Calculated properties

- cubic strontium zirconate (Pm-3m): r2SCAN calculated smallest direct gap 4.216 eV
- trigonal GaAl2Sb3 (P3m1): GW (G0W0 from LDA) calculated smallest direct gap 0.986 eV
- SnCdO2 (P21/m): PBE+rVV10L calculated smallest direct gap 0.985 eV
- tetragonal strontium titanate (P4mm): PW91 calculated smallest direct gap 2.367 eV [expt.: SrTiO3 (Pm-3m): smallest direct gap 3.74 eV (photoelectrolysis quantum efficiency)]
- tetragonal Rb2Mg2SbBi (P4mm), uniaxially strained by +2% along [001]: HSE06@PBE calculated smallest direct gap 1.167 eV
- trigonal ScGe2SbTe5 (P3m1), -1% (0001) biaxial strain: rev-vdW-DF2 calculated smallest direct gap 0.428 eV
- trigonal Al2SeS (P-3m1): GW (G0W0 from PBE) calculated smallest direct gap 3.281 eV
- YInAl2O6 (P-3m1), on the lattice of ScInAl2O6: r2SCAN calculated smallest direct gap 4.112 eV
- PtO2, sheet, +0.8% biaxial strain in its plane: PW91 calculated smallest direct gap 2.094 eV
- cubic lithium oxide (Fm-3m), -2% (111) biaxial strain: HSE06@PBE calculated smallest direct gap 7.354 eV
- corundum-type indium oxide, +1% (0001) biaxial strain: PBE0@PBE calculated smallest direct gap 3.045 eV [expt.: unstrained In2O3 (cubic bixbyite, Ia-3): band gap 2.9 eV]
- WMoTe4 (P-6m2), +1.5% biaxial strain in the (0001) plane, other dimensions held: HSE06@PBE calculated smallest direct gap 1.342 eV
- triclinic Se5S (P1): r²SCAN+D3(BJ) calculated smallest direct gap 1.498 eV
- germanium selenide, free-standing 2D crystal: HSE06 calculated smallest direct gap 1.257 eV
- wurtzite aluminum nitride, -1.5% (11-20) biaxial strain: PBE calculated smallest direct gap 4.159 eV [expt.: unstrained AlN (wurtzite, P63mc): band gap 6.02 eV (298 K)]
- TaNbO5 (Pm), +2% uniaxial strain along [001], other dimensions held: HSE06@PBE calculated smallest direct gap 4.321 eV